BaLaFeHfO6 in I-4 was studied in PBEsol (remark: not the ground state; doubtful), where its conduction-band effective mass equals 1.49 mₑ.
Experimentally, unstrained RhIn (Pm-3m) has a volume of 16.32 Å³/atom (diffraction). Within r²SCAN+rVV10, CsCl-type RhIn in #221 (+1% [111] uniaxial strain) is found to have a mean atomic volume of 16.5 Å^3/atom.
Fe4Mn3Ni in #47 was studied in PBEsol, where its mean atomic volume equals 10.7 Å^3/atom.
CrNiF6 in R-3 (-1% biaxial strain in the (0001) plane) was studied in r²SCAN0, where its theoretical Eg (direct) equals 3.853 eV, its largest local magnetic moment (spin contribution) equals 1.832 Bohr magnetons, its total energy per atom referenced to zero strain equals 0.339 meV per atom and its mean in-plane normal stress in the tension-positive convention equals -0.481 GPa.
Ta2VSnSe8 in #156 (-3% uniaxial deformation along [11-20], cell otherwise fixed) was studied in LDA, where its density of electronic states g(E) within roughly 0.4 eV on either side of the Fermi level equals 0.531 states/eV per atom, its spin polarisation in the vicinity of the Fermi level equals 16.50 % and its largest local magnetic moment (spin contribution) equals 0.935 Bohr magnetons.
Within rVV10, NbMoSe4 in Pm is found to have a minimum optical phonon frequency ω_min at the Γ point (imaginary modes negative) of 89.47 1/cm.
Within GW (G₀W₀@PBEsol), Pb2ZrO4 in #139 (12 GPa) is found to have a theoretical energy band gap of 2.39 eV.
Experiment gives HfN (B1, Fm-3m) a formation enthalpy of -88.2 kcal/mol (298 K). Within PBEsol, zinc-blende HfN is found to have an E_f of -1.60 eV per atom.
ordered Hf0.25Ti0.75Se2 in #12 was studied in MACE-MPA-0 (machine-learned potential), where its mean atomic volume equals 22.9 Å^3/atom.
Ni3Fe3Cu2 in Cmmm was studied in HSE06, where its density of electronic states g(E) within roughly 0.2 eV on either side of the Fermi level equals 0.291 states/eV per atom, its spin polarisation in the vicinity of the Fermi level equals -29.11 % and its largest local magnetic moment (spin contribution) equals 3.322 Bohr magnetons.
Within MACE-MPA-0 (machine-learned potential), LiZr3O6 in Cm (remark: without LO-TO splitting) is found to have a highest optical phonon frequency at Γ of 483 1/cm.
Within HSE06, Pb2HgSTeSe in Cm (remark: doubtful: it includes the strain energy of another functional's geometry) is found to have an E_f of -0.34 eV per atom.
Within M11, GeF4 in I-43m (at 2 GPa) is found to have a theoretical energy band gap of 13.72 eV.
TaVS5 in P-1 was studied in PBEsol+DMFT, where its largest long-lived d-shell local moment in the paramagnetic state equals 0.818 Bohr magnetons, its largest instantaneous d-shell magnetic moment equals 1.966 Bohr magnetons and its quasiparticle mass enhancement equals 1.680.
Within PBEsol, Hf2Co2Ag in P4/mbm is found to have a density of electronic states g(E) within roughly 0.2 eV on either side of the Fermi level of 0.836 states/eV per atom, a G_VRH of 58.00 GPa, an aggregate Young's modulus Y (VRH) of 155.5 GPa, a single-crystal elastic constant C11 of 224.5 GPa, a single-crystal elastic constant C12 of 121.2 GPa and a single-crystal elastic constant C13 of 141.0 GPa.
Within PBEsol, Bi3O4I in #123 is found to have a G_VRH of 35.80 GPa, an aggregate Young's modulus Y (VRH) of 91.16 GPa, a single-crystal elastic constant C11 of 145.2 GPa, a single-crystal elastic constant C12 of 78.11 GPa and a single-crystal elastic constant C13 of 34.89 GPa.
Within rev-vdW-DF2, Sc2AlInSe6 in #8 is found to have an a of 19.05 Å, a unit cell dimension b of 3.805 Å, a unit-cell parameter c of 6.787 Å, a crystal density of 4.762 g cm⁻³, an average nearest-neighbor distance ⟨dNN⟩ of 2.601 Å and a lattice parameter β (conventional cell) of 90.29 degrees.
Within PBEsol, CaSnSb2 in #122 is found to have a mean atomic volume of 35.2 Å^3/atom.
Within r²SCAN+D3(BJ), C12H8AuN5O3 in #5 is found to have a conduction-band effective mass of 3.52 mₑ.
Within PBEsol, Y2ZrCu6 in #191 is found to have an E_f of -0.17 eV per atom.
Within GLLB-SC, HfZrO2Se2 in #25 (2.5 GPa) is found to have a theoretical energy band gap of 2.02 eV.
Within PBEsol, Ti3TaCo4Ga4 in #25 is found to have an E_f of -0.29 eV per atom.
Within mBEEF, CdPb4S4Se in #160 (remark: doubtful: it includes the strain energy of another functional's geometry) is found to have an E_f of -0.54 eV per atom.
Within r2SCAN, CdBe4S3Te2 in #44 (+2.25% shear, axes [001] and [100]) is found to have a conduction-band effective mass of 0.63 mₑ.
Within r2SCAN, Ce3Ni2B2N3 in #139 (+1% isotropic strain within the (001) plane) is found to have a density of electronic states g(E) within roughly 0.2 eV on either side of the Fermi level of 1.022 states/eV per atom, a total energy per atom referenced to zero strain of 2.900 meV per atom and a mean in-plane normal stress in the tension-positive convention of 3.246 GPa.
Within N12, ReAu3Cu in #15 (-3% isotropic strain within the (100) plane) (remark: doubtful: the cells may differ in a second way, such as a distortion that only some of them made, so their differences needn't come from the stated change) is found to have a density of electronic states g(E) within roughly 0.2 eV on either side of the Fermi level of 1.022 states/eV per atom, a spin polarisation in the vicinity of the Fermi level of -2.32 % and a largest local magnetic moment (spin contribution) of 0.193 Bohr magnetons.
MgCuMo2O8 in P2 was studied in PBEsol, where its mean atomic volume equals 10.7 Å^3/atom.
Within B3LYP, CsVN2 in Fd-3m is found to have a theoretical energy band gap of 1.58 eV.
CrTi2SiC4 in P3m1 (on the lattice of WTi2SiC4) was studied in r2SCAN, where its density of electronic states g(E) within roughly 0.2 eV on either side of the Fermi level equals 0.094 states/eV per atom, its spin polarisation in the vicinity of the Fermi level equals 99.92 % and its largest local magnetic moment (spin contribution) equals 2.228 Bohr magnetons.
Within SOGGA11, TiCoPtAl in I-4m2 is found to have an E_f of -0.83 eV per atom.
Within LDA, TaSn3SSe7 in #156 (+1% equibiaxial strain in (0001), other strain components zero) is found to have a density of electronic states g(E) within roughly 0.4 eV on either side of the Fermi level of 0.234 states/eV per atom.
Al4P3Bi in I-42m was studied in HSE06, where its E_f equals -0.49 eV per atom.